Computed values

DFT-r2SCAN predicts that cubic Hf3GeO8 (P-43m) has a computed band gap of 4.90 eV.
DFT-PBE predicts that hexagonal Co2Ge (P63/mmc) (at 6 GPa) has a computed band gap of 0.00 eV. Experimentally, Co2Ge (hexagonal, P63/mmc) at ambient pressure has a band gap of 0 eV (metallic, no gap).
HSE06@PBE gives trigonal La5AlO9 (P3m1) a computed band gap of 3.72 eV.
PBE+D3(BJ) gives NbSnSe2Te2 (P2/m) (-4.5% biaxial strain in the (001) plane) a computed band gap of 0.00 eV.
HSE06@PBE gives monoclinic ordered CdS0.5Se0.5 (Cm) a computed band gap of 1.62 eV.
DFT-PBEsol predicts that tetragonal NbWO4 (I-4m2) has a computed band gap of 0.00 eV.
DFT-PBEsol predicts that cubic Ti2AlC4 (Fd-3m) (at 9 GPa) has a computed band gap of 0.00 eV.
LDA (VWN) predicts that cubic cobalt monoaluminide (Pm-3m) (cell parameters taken from RuAl) has a computed band gap of 0.00 eV. As measured, unstrained CoAl (Pm-3m) has a band gap of 0 eV (metallic, no gap).
GW (G0W0 from PBE) predicts that rhombohedral Li2TaPO6 (R3) has a computed band gap of 5.52 eV.
DFT-HSE06 predicts that monoclinic Sc4GeO8 (C2/m) (cell parameters taken from Ga4GeO8) has a computed band gap of 5.40 eV.
DFT-PBEsol gives SrCaZr2O6 (P4/mmm) a computed band gap of 3.30 eV.
PBE0@PBE predicts that a two-dimensional structure of bismuth(III) chloride has a computed band gap of 5.07 eV.
r²SCAN+SOC gives Mg3Sb2 (P-3m1) (remark: doubtful: the k-points may have missed a band edge, or a crossing of bands) a computed band gap of 0.45 eV. In experiments on it, the band gap is 0.82 eV (hexagonal).
DFT-HSE06 predicts that zinc-blende indium mononitride has a computed band gap of 0.44 eV. Measurements on it find a band gap of 0.61 eV (zincblende, direct).
HSE06@PBE gives trigonal Al3P2As (P3m1) (uniaxial ε_[0001] = -3.6%, ε⊥ = 0) a computed band gap of 1.94 eV.
rSCAN predicts that trigonal lanthanum yttrium sulfide (P3m1) (uniaxial ε_[11-20] = +1%, ε⊥ = 0) has a computed band gap of 2.47 eV. Measurements on unstrained LaYS3 (P21/m) find a band gap of 2.0 eV (at an unstated temperature).
HSE06@PBE gives γ-diindium trisulfide (P-3m1) ((0001) biaxial strain, ε = -1%) a computed band gap of 1.30 eV. Experimentally, In2S3 (γ, P-3m1) has an optical gap of 1.44 eV (300 K, Sb-doped, absorption).
DFT-PBE gives orthorhombic Ti3W2VN6 (Amm2) (at 6 GPa) a computed band gap of 0.00 eV.
DFT-PBE predicts that orthorhombic ordered Hf0.5Zr0.5SiO4 (C222) has a computed band gap of 3.57 eV.
rev-vdW-DF2 predicts that trigonal PbCdSe2 (P3m1) has a computed band gap of 0.85 eV.
PBE+D3 predicts that chalcopyrite MgSiP2 (I-42d) (+3% biaxial strain in the (001) plane) has a computed band gap of 1.16 eV. In experiments on unstrained MgSiP2 (chalcopyrite, I-42d), the band gap is 2.34 eV (UV-vis-NIR transmittance).
DFT-PBEsol predicts that monoclinic ordered In0.5Ga0.25Al0.25N (Cm) (uniaxial ε_[100] = +1.5%, ε⊥ = 0) has a computed band gap of 0.42 eV.
HSE06@PBE gives monoclinic ordered WS1.75Se0.25 (Pm) a computed band gap of 1.31 eV.
PW91 gives YAl2Si2 (P-3m1) (+2.4% uniaxial strain along [1-100], other dimensions held) a computed band gap of 0.00 eV. In experiments on unstrained YAl2Si2 (CaAl2Si2 type, P-3m1), the band gap is 0 eV (a metal, no gap).
HSE06@PBE gives monoclinic InAl2N3 (Cm) a computed band gap of 2.80 eV.
GW (G0W0 from PBEsol) predicts that Ga2PAs (P-4m2) (+1.5% shear strain between [110] and [001]) has a computed band gap of 1.45 eV. As measured, unstrained Ga2PAs (alloy, F-43m) has a band gap of 2.0 eV (300 K).
DFT-PBE gives half-Heusler MgPtSb (F-43m) a computed band gap of 0.00 eV.
PBE+D2 predicts that tetragonal CuScF2Cl2 (P4mm) (remark: doubtful: so small a gap may close between the k-points) has a computed band gap of 0.05 eV.
PBE0 predicts that tetragonal ordered Zr0.5Ti0.5O2 (P-4m2) has a computed band gap of 4.72 eV. In the lab, Zr0.5Ti0.5O2 (alloy, Pbcn) shows a band gap of 3.65 eV (diffuse reflectance at room temperature).
DFT-PBE predicts that YZn5 (P6/mmm) has a computed band gap of 0.00 eV.
HSE06@PBE predicts that matlockite (PbFCl) ((100) biaxial strain, ε = -3%) has a computed band gap of 4.44 eV. As measured, unstrained PbFCl (P4/nmm) has a band gap of 5.2 eV (single crystal, reflection spectroscopy).
DFT-PBE predicts that 4H-carborundum (at 10 GPa) has a computed band gap of 2.24 eV. Experiment gives SiC (4H, P63mc) at ambient pressure a band gap of 3.26 eV (300 K).